Computed values

PtYbSb (F-43m), Sb_Pt^{0}, relative to the pure elements, supercell of 24 atoms; GGA-PBEsol; defect formation energy: 1.99 eV
Ga3Al2P2Sb3 (R3m), neutral Ga-on-Al antisite (next to 3 P and 1 Sb), 30-atom cell, from the pure elements; GGA-PBEsol; defect formation energy: 0.30 eV
TiTl2LiCl6 (P-3m1), (10-10) face, slab thickness = 17.8 Å; HSE; mean distance to the nearest neighbour: 2.599 Å; distance between the film's outermost nuclei: 16.15 Å; shortest distance between two atoms: 2.367 Å
Al2Ru3W (P4/mmm), (110) face, slab thickness = 8.5 Å; r²SCAN; calculated band gap: 0.00 eV
Al2GaN3 (I-4m2), (100) face, slab thickness = 9.4 Å; HSE; calculated band gap: 3.55 eV [expt.: Al2GaN3 (alloy, P63mc): band gap 4.87 eV (film, optical transmittance and reflectance)]
AlCu3Ti2 (Cmmm), (010) face, slab thickness = 19.0 Å; r²SCAN; surface energy: 2.02 J/m²
ScTi3 (Pmmn), (001) surface, 10.4 Å film; HISS; work function: 3.35 eV
Fe2KRbSe4 (C2); HLE17; largest spin moment on one atom: 3.407 μB
BiMg2Ba2AsH2 (P21/m); MS-PBEl (remark: doubtful); mean electron mass: 0.52 electron masses
Mo2VSnS8 (P3m1), In substituting for Mo (site 1 of 2), 1 in 6; SOGGA; density of states within about 0.4 eV of the Fermi level: 0.348 states/eV per atom; spin polarisation near the Fermi level: -12.99 %; largest spin moment on one atom: 0.739 μB
FePd6Zn5 (C2/m), (100) surface, 6.5 Å film; HISS; net moment: 0.32 μB per atom
Ti2MoAu (Fm-3m), (110) surface, 11.1 Å film; GGA-PBEsol; surface energy: 2.16 J/m²
Nb4N5 (I4/m), (100) surface, 13.7 Å film; TM (remark: doubtful: the cell may not be fully relaxed); work function: 3.08 eV
In3Au2IrY3 (P-62m), (10-10) face, slab thickness = 6.6 Å; GGA-PBEsol; work function: 3.31 eV
Au3Rh2Y3 (P-62m), (10-10) face, slab thickness = 6.2 Å; HSE (remark: doubtful: it includes the strain energy of another functional's geometry); surface energy: 1.52 J/m²
Pt2SSe3 (Pm); rVV10; energy of formation: -0.37 eV per atom
CrMoCN (P3m1); BEEF-vdW (remark: doubtful: it includes the strain energy of another functional's geometry); energy of formation: -0.19 eV per atom
KClF2 (R-3m); LDA (remark: doubtful: it includes the strain energy of another functional's geometry); energy of formation: -1.87 eV per atom
MoNbGe4 (C2/m), (110) face, slab thickness = 9.3 Å; rev-vdW-DF2; density of states within about 0.2 eV of the Fermi level: 0.598 states/eV per atom
ZrCuNaTe3 (Pnma), (001) face, slab thickness = 10.8 Å; HSE; ionization potential: 4.99 eV
SnPb2CaTeS3 (Pm); r²SCAN; hole mass (harmonic mean over directions): 0.109 m_e; shear modulus (Hill average): 21.54 GPa; Young's modulus (Hill average): 55.16 GPa; energy of mixing from CaPb2SnTe4 and CaPb2SnS4 in the P2/m structure: 20.96 meV/atom; Poisson's ratio (Hill average): 0.280; longitudinal speed of sound in a polycrystal: 3.450 km/s
CmCl3 (P63/m), (0001) face, slab thickness = 6.2 Å; GGA-PBEsol; electron affinity: 4.48 eV
Pt3Rh (R-3m), (11-20) face, slab thickness = 4.1 Å; r²SCAN; calculated band gap: 0.00 eV
PdSrSb (P63/mmc); r2SCAN+rVV10; density of states within about 0.4 eV of the Fermi level: 0.690 states/eV per atom